CsGd2Ag3Se5 (Cmcm): theory against experiment

Volume: experiment: 26.35 Å³/atom (diffraction) | calculated: PBE+U 27.45 Å³/atom; r2SCAN+rVV10 26.28 Å³/atom